DFT results

Experimentally, SiO2 (P42/mnm) has a volume of 7.77 Å³/atom (300 K, diffraction). According to DFT (r2SCAN), rutile-type SiO₂ has a volume of 7.8 Å³/atom. At the r2SCAN+rVV10 level, half-Heusler LiMgBi shows a density of 5.18 g/cm³ and a cohesive energy of 2.52 eV/atom.